Computed values

crystal & space group & system & method & remark & result & experiment \\
\hline
D023 MnPd3 & - & spins antiparallel between neighbouring (001) planes & PW91 & - & largest spin moment on one atom 3.958 μB & MnPd3 (long-period Cu3Au-type superlattice, I4/mmm): ordered moment = 4.1 μB (powder, for Mn, neutron diffraction) \\
RbAgBrI & R3m & - & MACE-MPA-0 (machine-learned potential) & without LO-TO splitting & highest zone-center phonon 99 cm⁻¹ & - \\
InBiPBr & - & isolated sheet, ε_biax = +4% in plane & MS2 & - & lowest optical phonon at the zone centre (negative if imaginary) 56.90 cm⁻¹ & - \\
vacancy-ordered double perovskite Cs2SnCl6 & Fm-3m & +2.4% biaxial strain in the (001) plane, other dimensions held & PBEsol & - & electron effective mass 0.60 electron masses & - \\
zinc monoxide & - & under uniaxial strain of +0.75% in the [11-20] direction & Tersoff (force field) & - & lowest optical phonon at the zone centre (negative if imaginary) 125.6 cm⁻¹ & - \\
GeSc4Te7 & P-3m1 & - & r2SCAN & - & calculated smallest direct gap 1.180 eV & - \\
Y2O3 & P42/nnm & - & r2SCAN & - & energy relative to the P42/mcm structure 140.7 meV/atom & - \\
delafossite ScCuO2 & R-3m & under uniaxial strain of +1.2% in the [0001] direction & PET-OMAD-S (machine-learned potential) & - & volume 12.6 Å³ per atom & unstrained ScCuO2 (R-3m): volume = 12.75 Å³/atom (diffraction) \\
lead metastannate & P4mm & - & HSE06 & - & calculated smallest direct gap 3.594 eV & PbSnO3 (Fd-3m): band gap = 2.8 eV (powder, UV-vis diffuse reflectance) \\
Cu2Co3Ni3 & P4mm & - & PBEsol & - & density of states within about 0.2 eV of the Fermi level 1.277 states/eV per atom; spin polarisation near the Fermi level -70.77 %; largest spin moment on one atom 1.824 μB & - \\
GaAlN2 & P3m1 & - & r2SCAN & - & volume 10.9 Å³ per atom & - \\
chalcopyrite silver indium disulfide & I-42d & - & r2SCAN+D3(BJ) & - & bulk modulus 62 GPa & bulk modulus = 54.1 GPa (chalcopyrite) \\
CoPtNi2Si4 & Pm & under uniaxial strain of +0.8% in the [100] direction & PBEsol & - & density of states within about 0.2 eV of the Fermi level 0.274 states/eV per atom; energy relative to the unstrained cell 0.383 meV/atom; uniaxial stress, positive in tension 1.059 GPa & - \\
Ti3Co3Ge2Si & P-6 & - & LAK & - & density of states within about 0.2 eV of the Fermi level 0.664 states/eV per atom & - \\
PbSiC2 & P3m1 & - & HSE06@PBE & - & calculated smallest direct gap 1.112 eV & - \\
ZrTa2Nb2N5 & R-3m & - & PET-OMat-S (machine-learned potential) & - & formation energy -1.10 eV per atom & - \\
Ba3SrCo4O12 & Pm & spins antiparallel between neighbouring (001) planes & r2SCAN & doubtful: it includes the strain energy of another functional's geometry & energy relative to the ferromagnetic start 5.99 meV per Co atom & - \\
α-mercury diiodide & - & - & PBE+D3(BJ) & - & lattice constant a 4.411 Å; lattice constant c 12.35 Å; density 6.283 g/cm³; mean distance to the nearest neighbour 2.834 Å; shortest distance from I to its first shell of neighbours 2.834 Å; longest distance from I to its first shell of neighbours 2.834 Å & a = 4.357 Å (red, tetragonal (C13)), density = 6270 kg/m³, or 6.27 g/cm³ \\
Zn2SmNd & Fm-3m & - & r2SCAN & - & density of states within about 0.2 eV of the Fermi level 3.334 states/eV per atom; mean Fermi velocity 0.926 10⁵ m/s; spin polarisation near the Fermi level 83.12 %; largest spin moment on one atom 5.696 μB & - \\
Zn6MnO8 & Fm-3m & - & LDA & without LO-TO splitting & highest zone-center phonon 600 cm⁻¹ & - \\
CaAl2Si2 & P-3m1 & (0001)-plane biaxial strain: +2% & PBEsol+D3 & - & density of states within about 0.2 eV of the Fermi level 0.169 states/eV per atom; energy relative to the unstrained cell 8.268 meV/atom; mean in-plane stress, positive in tension 3.046 GPa & - \\
AuInSeTe & R3m & +2.4% [0001] uniaxial strain, lateral dimensions fixed & rVV10 & - & calculated band gap 0.00 eV & - \\
GeSiO4 & P312 & - & r2SCAN & - & hole mass (harmonic mean over directions) 2.117 m_e & - \\
CoPd & P-6m2 & on the lattice of CoCu & PBE & - & Drude plasma energy (along c) 6.537 eV; resistivity times mean free path, ρλ (mean over directions) 5.981 10⁻¹⁶ Ω m²; resistivity times mean free path, ρλ (in the basal plane) 5.670 10⁻¹⁶ Ω m²; resistivity times mean free path, ρλ (along c) 6.716 10⁻¹⁶ Ω m² & - \\